compound	symmetry	system	method	volume [Å³ per atom]	observed
L12 Pt3Ag	Pm-3m	+0.8% biaxial strain in the (001) plane	r2SCAN meta-GGA	15.7	unstrained Pt3Ag (Pm-3m): volume = 14.83 Å³/atom (diffraction)